Task: estimate the DFT-PBEsol result for orthorhombic TaV$_3$N$_4$ (space group No. 25).
Answer: D(E) averaged from about 0.2 eV below to about 0.2 eV above E$_F$ 0.126 states/eV per atom

Task: estimate the rSCAN result for GeSi3C6 (space group Cm) (-1% biaxial strain in the (001) plane).
Answer: D(E) averaged from about 0.2 eV below to about 0.2 eV above E$_F$ 0.158 states/eV per atom

Task: estimate the DFT-PBEsol result for tetragonal VMoO$_5$ (space group No. 107).
Answer: D(E) averaged from about 0.2 eV below to about 0.2 eV above E$_F$ 0.301 states/eV per atom

Task: estimate the PBE+D3(BJ) result for tetragonal CuHgCl$_4$ (space group No. 115) (remark: doubtful).
Answer: D(E) averaged from about 0.2 eV below to about 0.2 eV above E$_F$ 0.345 states/eV per atom, spin polarization ratio near the Fermi energy -58.36 % and largest on-site spin moment 0.507 Bohr magnetons

Q: What does WC give for tetragonal Ta$_3$W$_3$N$_4$ (space group No. 99)?
A: The D(E) averaged from about 0.2 eV below to about 0.2 eV above E$_F$ is 0.284 states/eV per atom.

Task: estimate the DFT-PBEsol result for TaNb4C5 (space group R-3m).
Answer: D(E) averaged from about 0.2 eV below to about 0.2 eV above E$_F$ 0.384 states/eV per atom

Q: What does revPBE give for HfZrNbN3 (space group I4mm)?
A: The D(E) averaged from about 0.2 eV below to about 0.2 eV above E$_F$ is 0.359 states/eV per atom.

Q: What does TPSS give for orthorhombic CuVSSe (space group No. 25)?
A: The D(E) averaged from about 0.2 eV below to about 0.2 eV above E$_F$ is 0.271 states/eV per atom, the mean Fermi speed is 2.823 10⁵ m/s, the spin polarization ratio near the Fermi energy is 99.93 % and the largest on-site spin moment is 1.900 Bohr magnetons.

Task: estimate the PBE+D3(BJ)+SOC result for AuAlSe2 (space group P3m1) (on the lattice of AuGaSe2).
Answer: D(E) averaged from about 0.2 eV below to about 0.2 eV above E$_F$ 0.194 states/eV per atom and mean Fermi speed 3.131 10⁵ m/s

Task: estimate the DFT (LDA) result for hexagonal TiNiGa (space group No. 189).
Answer: D(E) averaged from about 0.2 eV below to about 0.2 eV above E$_F$ 0.612 states/eV per atom

Q: What does DFT-PBEsol give for cubic YSb (space group No. 225) (using the ScSb cell parameters)?
A: The D(E) averaged from about 0.2 eV below to about 0.2 eV above E$_F$ is 0.156 states/eV per atom and the mean Fermi speed is 8.356 10⁵ m/s.

Q: What does LDA (VWN) give for cubic LuYIn$_2$ (space group No. 225)?
A: The D(E) averaged from about 0.2 eV below to about 0.2 eV above E$_F$ is 0.623 states/eV per atom and the mean Fermi speed is 4.438 10⁵ m/s.

Q: What does DFT-PBEsol give for monoclinic Cr$_2$VAs$_2$I$_2$ (space group No. 12) (uniaxial strain ∥ [001]: +2.4%, transverse dimensions constant) (remark: doubtful)?
A: The D(E) averaged from about 0.2 eV below to about 0.2 eV above E$_F$ is 0.327 states/eV per atom and the spin polarization ratio near the Fermi energy is 61.03 %.

Task: estimate the DFT-r2SCAN result for WTi3Si3Ge (space group Pm) (+2.4% biaxial strain in the (001) plane).
Answer: D(E) averaged from about 0.2 eV below to about 0.2 eV above E$_F$ 0.567 states/eV per atom, E(ε) − E(0) 10.35 meV atom⁻¹ and mean in-plane stress (negative in compression) 3.683 GPa

Q: What does DFT-r2SCAN give for AsNbS4 (space group Cm)?
A: The D(E) averaged from about 0.2 eV below to about 0.2 eV above E$_F$ is 0.083 states/eV per atom.

Q: What does DFT (LDA) give for Ta2NbMoC2 (space group P3m1)?
A: The D(E) averaged from about 0.2 eV below to about 0.2 eV above E$_F$ is 0.350 states/eV per atom.

Q: What does DFT-PBEsol give for FeB-type HfSi (space group No. 62)?
A: The D(E) averaged from about 0.2 eV below to about 0.2 eV above E$_F$ is 0.217 states/eV per atom.

Task: estimate the DFT-PBEsol result for tetragonal KPbAs (space group No. 131).
Answer: D(E) averaged from about 0.2 eV below to about 0.2 eV above E$_F$ 0.580 states/eV per atom

Q: What does LAK give for monoclinic HfTi$_2$NiSi$_4$ (space group No. 6)?
A: The D(E) averaged from about 0.2 eV below to about 0.2 eV above E$_F$ is 0.462 states/eV per atom.

Q: What does DFT-PBEsol give for BaCaRuO4 (space group I4mm)?
A: The D(E) averaged from about 0.2 eV below to about 0.2 eV above E$_F$ is 0.512 states/eV per atom.

Q: What does WC give for bcc Cs (uniaxial [001] strain of -2.4%)?
A: The D(E) averaged from about 0.2 eV below to about 0.2 eV above E$_F$ is 1.284 states/eV per atom and the mean Fermi speed is 5.576 10⁵ m/s.

When TaC (Fm-3m) is measured, the plasma energy is 7.9 eV (fit to optical phase data).
Task: estimate the r²SCAN+rVV10 result for B1 TaC.
Answer: D(E) averaged from about 0.2 eV below to about 0.2 eV above E$_F$ 0.298 states/eV per atom, mean Fermi speed 10.23 10⁵ m/s, Drude plasma energy ħω_p averaged over directions 8.451 eV and ρ × λ (directional average) 7.002 10⁻¹⁶ Ω m²

Task: estimate the DFT (LDA) result for orthorhombic YNbCoAu (space group No. 38) (P = 3 GPa).
Answer: D(E) averaged from about 0.2 eV below to about 0.2 eV above E$_F$ 0.530 states/eV per atom and mean Fermi speed 3.427 10⁵ m/s

Q: What does WC give for WMoGe2Si2 (space group Amm2) (+1% biaxial strain in the (001) plane) (remark: doubtful)?
A: The D(E) averaged from about 0.2 eV below to about 0.2 eV above E$_F$ is 0.154 states/eV per atom.